r2SCAN gives InGe3Si6 [I-4m2] (no spin) a calculated energy gap of 0.0 eV. HSE06 predicts that P2SBr2 [P2/c] has a calculated energy gap of 2.4 eV. HSE06 predicts that rhombohedral Ag1 Cr1 S2 [R3m] has a calculated energy gap of 2.0 eV. HSE06 predicts that orthorhombic As2 Fe1 P2 [C222$_{1}$] has a calculated energy gap of 1.5 eV. In the lab, BPS4 (alloy, Ibam) shows a band gap of 3.3 eV (UV-vis-NIR spectroscopy). HSE06 predicts that BPS4 [I222] has a calculated energy gap of 3.0 eV. Experimentally, Na4SnSe4 (tetragonal) has a band gap of 2.17 eV (single crystal). HSE06 predicts that Na4SnSe4 [P-421c] has a calculated energy gap of 2.5 eV. r2SCAN predicts that cubic Cd1 Na1 Sb1 [F$\bar{4}$3m] has a calculated energy gap of 0.0 eV. HSE06 gives tetragonal F6 Ga1 K2 Li1 [P4/mmm] a calculated energy gap of 7.4 eV. r2SCAN gives hexagonal Pb3 S7 Si1 Sn1 [P6$_{3}$] a calculated energy gap of 0.8 eV. G0W0 with spin-orbit coupling gives rhombohedral As1 Ca2 I1 [R$\bar{3}$m] a calculated energy gap of 2.9 eV. HSE06 gives rhombohedral Ag1 Li1 S4 Y2 [R$\bar{3}$m] a calculated energy gap of 2.9 eV. r2SCAN predicts that 2H delafossite CuInO$_{2}$ has a calculated energy gap of 0.7 eV.